Calculations on a sheet of SiV2MoO10 with DFT-LDA yield an ionization energy of 8.54 eV.
With DFT (PBE), we obtain for BiScO3 (space group R3c) (-1% biaxial strain in the (0001) plane) an energy relative to the unstrained cell of 2.455 meV/atom and a mean in-plane stress, positive in tension of -2.841 GPa.
With DFT-LDA, we obtain for Ge (space group P43212) a volume of 20.3 Å³/atom. Experimentally, Ge (P43212) has a volume of 20.45 Å³/atom (diffraction).
Calculations on ScMn<sub>2</sub>Sb<sub>2</sub> (space group P-3m1, No. 164) ((0001)-plane biaxial strain: -2.4%) with AM05 yield a density of states within about 0.2 eV of the Fermi level of 0.884 states/eV per atom and a largest spin moment on one atom of 3.309 μB.